DFT results

formula  symmetry  case  method  result  measured
γ-MoC  P-6m2  -2% biaxial strain parallel to (0001)  r2SCAN meta-GGA  unit-cell edge length a 2.853 Å; cell parameter along the c axis 2.840 Å; theoretical density 8.955 g cm⁻³; mean nearest-neighbor separation 2.175 Å; shortest C–neighbor distance in the first coordination shell 2.175 Å; longest C bond length in the first coordination shell 2.175 Å  unstrained MoC (WC type, P-6m2): density = 8.774 g/cm³ (298 K, theoretical, from lattice constants); unstrained MoC (γ, hexagonal, P-6m2): a = 2.9 Å
chalcopyrite AgAlSe2  -  -  r2SCAN meta-GGA  unit-cell edge length a 5.997 Å; cell parameter along the c axis 10.93 Å; theoretical density 4.947 g cm⁻³; mean nearest-neighbor separation 2.462 Å; average nearest-neighbor distance around Al (CN = 4) 2.395 Å  a = 5.968 Å, density = 5.07 g/cm³ (chalcopyrite, X-ray)
Mg2YFe2  I4/mmm  -  r2SCAN meta-GGA  unit-cell edge length a 4.143 Å; cell parameter along the c axis 11.54 Å; theoretical density 4.177 g cm⁻³; mean nearest-neighbor separation 2.577 Å  -
PbTiO3  P21/m  -1.5% biaxial strain parallel to (100)  r2SCAN meta-GGA  unit-cell edge length a 6.233 Å; cell length b 3.782 Å; cell parameter along the c axis 6.578 Å; theoretical density 6.705 g cm⁻³; mean nearest-neighbor separation 1.911 Å; shortest O–neighbor distance in the first coordination shell 1.748 Å  unstrained PbTiO3 (tetragonal, P4mm): density = 7.94 g/cm³ (calculated from crystal structure)
MgAgZn  Imma  -  r2SCAN meta-GGA  unit-cell edge length a 5.142 Å; cell length b 5.462 Å; cell parameter along the c axis 7.430 Å; theoretical density 6.289 g cm⁻³; mean nearest-neighbor separation 2.754 Å  -
Be2SSe  P-4m2  +0.8% uniaxial strain along [110]  r2SCAN meta-GGA  unit-cell edge length a 3.561 Å; cell parameter along the c axis 5.007 Å; theoretical density 3.376 g cm⁻³; mean nearest-neighbor separation 2.158 Å; shortest Be–neighbor distance in the first coordination shell 2.138 Å; longest Be bond length in the first coordination shell 2.216 Å  -
CdSc3N  Pm-3m  -  DFT (PBEsol)  unit-cell edge length a 4.417 Å; theoretical density 5.034 g cm⁻³; mean nearest-neighbor separation 2.392 Å  -
Zn5S3Te2  C2  -1.5% uniaxial strain along [010]  HSE06 hybrid DFT  unit-cell edge length a 12.81 Å; cell length b 5.624 Å; cell parameter along the c axis 9.072 Å; theoretical density 4.869 g cm⁻³; mean nearest-neighbor separation 2.415 Å; shortest Zn–neighbor distance in the first coordination shell 2.360 Å  -
D022 VNi3  I4/mmm  ε_[001] = -0.8%, uniaxial  r2SCAN meta-GGA  unit-cell edge length a 3.500 Å; cell parameter along the c axis 7.073 Å; theoretical density 8.703 g cm⁻³; mean nearest-neighbor separation 2.475 Å; shortest Ni–neighbor distance in the first coordination shell 2.475 Å; longest Ni bond length in the first coordination shell 2.488 Å  unstrained VNi3 (I4/mmm): a = 3.543, c = 7.221 Å
ScCuSi  P63/mmc  +0.8% biaxial strain parallel to (0001)  r2SCAN meta-GGA  unit-cell edge length a 4.070 Å; cell parameter along the c axis 6.684 Å; theoretical density 4.732 g cm⁻³; mean nearest-neighbor separation 2.527 Å; shortest Sc–neighbor distance in the first coordination shell 2.883 Å; longest Sc bond length in the first coordination shell 2.883 Å  unstrained ScCuSi (TiNiSi type, Pnma): density = 4.81 g/cm³ (X-ray density, X-ray diffraction)
Zr2AgAuZn2  P-6m2  at 2.5 GPa  r2SCAN meta-GGA  unit-cell edge length a 4.526 Å; cell parameter along the c axis 5.868 Å; theoretical density 9.857 g cm⁻³; mean nearest-neighbor separation 2.710 Å; shortest Ag–neighbor distance in the first coordination shell 2.613 Å; longest Ag bond length in the first coordination shell 3.004 Å  -
SrAl4O7  C2/c  +1% biaxial strain parallel to (001)  r2SCAN meta-GGA  unit-cell edge length a 13.19 Å; cell length b 9.120 Å; cell parameter along the c axis 5.525 Å; theoretical density 3.207 g cm⁻³; mean nearest-neighbor separation 1.815 Å; shortest Sr–neighbor distance in the first coordination shell 2.531 Å  SrAl4O7 (C2/c): a = 13.039, b = 9.011, c = 5.536 Å (crystal structure refinement, on the paper's own axes); SrAl4O7 (β, orthorhombic, Cmme): density = 4.84 g/cm³ (single crystal, X-ray density, phase prepared at high pressure)